DFT results

SnSiC2 in P-4m2, +1.6% uniaxial strain parallel to [100] by PBE → computed band gap E_g 1.13 eV
YLuO3 in R3c, +0.75% uniaxial strain parallel to [11-20] by PBE0 → computed band gap E_g 6.72 eV
Eu2STe in P4/mmm, +1% uniaxial strain along [001] by PBE → cell length a 4.393 Å, c lattice constant 6.294 Å, crystallographic density D_x 6.337 g/cc, nearest-neighbor distance averaged over all atoms 3.107 Å, d_min(Te–first shell) 3.107 Å, d_max from Te to its first coordination shell 3.147 Å
AuGaSe2 in I-42m by PBE → density of states within about 0.2 eV of the Fermi energy 0.810 states/eV per atom
ZnTe in P6_3mc, starting from P63mc structure 1 by PBEsol → cell length a 4.289 Å, c lattice constant 28.06 Å, crystallographic density D_x 5.736 g/cc, nearest-neighbor distance averaged over all atoms 2.626 Å, shortest interatomic distance involving Zn 2.624 Å [lab value: ZnTe (sphalerite type, F-43m): density 5.641 g/cm³ (298 K, X-ray diffraction)]
InSbCl3I3 in P3 by GW (G0W0@PBE) → computed minimum direct band gap 3.363 eV
MgZn2O3 in P3m1 by vdW-DF-C09 → average electron effective mass 0.22 m_0
Ga7AlP3As5 in Cm by PBEsol → E_form -0.36 eV per atom
TiO2 in P6_222 by GFN1-xTB (tight binding) → volume per atom 17.0 Å³ per atom [lab value: TiO2 (P42/mnm): volume 10.39 Å³/atom (300 K, diffraction)]
La2MnHfO6 in P4/mmm, at 6 GPa by PBE+U → magnetic moment 0.45 μ_B/atom
InGaPAs in P-4m2 by PBE → volume per atom 25.0 Å³ per atom
AlB2-type TaB2 by PET-OMAD-S (machine-learned potential) → lowest zone-center optical phonon frequency (negative if imaginary) 389.0 cm⁻¹